GGA-PBEsol run on Ca3PbSe4 (P4/mmm) finished: direction-averaged hole mass mh (harmonic mean) = 0.150 m₀, shear modulus (VRH average) = 31.85 GPa, Hill Young's modulus EH = 79.52 GPa, elastic modulus C11 = 94.63 GPa, elastic modulus C12 = 46.09 GPa
r²SCAN run on O'3-NaNiO2 (C2/m), -1.5% biaxial strain in the (001) plane finished: atomic volume = 10 A^3/atom; vs measured: unstrained NaNiO2 (C2/m): volume 9.98 Å³/atom (diffraction)
r²SCAN run on orthorhombic HfSn2 (#63), applied [001]–[010] shear of +3% finished: mean nearest-neighbour distance = 2.947 angstrom, shortest Hf–neighbor distance in the first coordination shell = 2.981 angstrom, maximum first-shell Hf–neighbour separation r_max = 3.368 angstrom
GGA-PBEsol run on Hf3Ta4N7 (C2/m) (remark: without LO-TO splitting) finished: top zone-centre optical mode = 636 cm⁻¹
MACE-MPA-0 (machine-learned potential) run on orthorhombic CoMoRu (#38) finished: shear modulus (VRH average) = 97.44 GPa, Hill Young's modulus EH = 261.3 GPa, νH = 0.341, vL (polycrystal) = 6.175 km/s, S-wave velocity of the polycrystalline material = 3.035 km/s, Debye temperature derived from elastic moduli = 427.3 K
HSEsol run on Ti8W (I4/mmm), on the lattice of V8W finished: calculated VBM–CBM gap = 0.0 eV
r²SCAN run on rutile iridium(IV) oxide, applied [100]–[001] shear of +2.25% finished: mean nearest-neighbour distance = 1.958 angstrom, shortest Ir–neighbor distance in the first coordination shell = 1.958 angstrom, maximum first-shell Ir–neighbour separation r_max = 1.999 angstrom
rVV10 run on 2H-molybdenum(IV) telluride (#194), -0.75% biaxial strain parallel to (11-20) finished: direction-averaged hole mass mh (harmonic mean) = 1.402 m₀, strain energy per atom = 0.825 meV per atom, average in-plane stress (σxx + σyy)/2 (tensile > 0) = -0.675 GPa
rev-vdW-DF2 run on In2O2ClBr (Pmm2), on the lattice of Tl2O2ClBr finished: electron effective mass = 0.29 m₀
SevenNet-0 (machine-learned potential) run on orthorhombic Cr6HfN8Zr (#69) (remark: not the ground state) finished: softest optical mode frequency at q = 0 (negative if unstable) = -120.5 cm⁻¹
PBEsol+DMFT run on orthorhombic lanthanum iron oxide (LaFeO3) (#74) finished: calculated VBM–CBM gap = 2.4 eV
r²SCAN run on cubic strontium aluminum niobate (Sr2AlNbO6) (#225), +0.75% biaxial strain parallel to (111) (remark: doubtful: the result may have an error that comes from the set-up or the analysis) finished: electron effective mass = 0.98 m₀
HSE06 run on VZnGa (P63/mmc) finished: magnetization M = 0.8 μ_B/atom
r²SCAN run on Sn5S2SeTe2 (I4mm) finished: enthalpy of formation = -0.3 eV per atom
HSE06 run on CsKNa2Mg4P4 (I4mm) finished: calculated direct gap Eg,dir = 1.940 eV
r²SCAN run on InGa3Al2As2Sb4 (P1) finished: atomic volume = 28 A^3/atom
r²SCAN run on tetragonal RhW5 (#123) (remark: doubtful) finished: K0 = 305 GPa
SCAN run on cubic SeTiZr3 (#221) finished: DOS within ~0.2 eV of EF = 0.873 states/eV per atom
MACE-MPA-0 (machine-learned potential) run on BaVNiP2 (I-4m2), -1% biaxial strain in the (001) plane finished: strain energy per atom = 1.490 meV per atom, average in-plane stress (σxx + σyy)/2 (tensile > 0) = -1.238 GPa
rigid-ion Morse (force field) run on LiNbO3-type zinc metagermanate (#161), -1.6% biaxial strain parallel to (11-20) finished: strain energy per atom = 7.111 meV per atom, average in-plane stress (σxx + σyy)/2 (tensile > 0) = -7.723 GPa
r²SCAN run on tetragonal Cd2SSn2Te3 (#99), fixed Pb2Sn2STe3 cell (remark: doubtful) finished: imaginary part of the refractive index at 589 nm = 2.483
r²SCAN run on orthorhombic Ag2Ga2SSe3 (#42) finished: mass per unit volume = 6.095 g/cm³, mean nearest-neighbour distance = 2.536 angstrom, lattice parameter a = 6.156 angstrom, unit-cell parameter b = 10.73 angstrom, unit-cell parameter c = 10.29 angstrom, average of the 10 shortest interatomic distances from the Ag site = 3.136 angstrom
r²SCAN run on cubic hafnium oxysulfide (HfOS) (#198), uniaxial strain ∥ [001]: +3%, transverse dimensions constant finished: calculated VBM–CBM gap = 3.2 eV
GGA-PBEsol run on orthorhombic Fe2NiPd3Pt2 (#38), [010] axis strained uniaxially by -1.5% finished: magnetization M = 1.0 μ_B/atom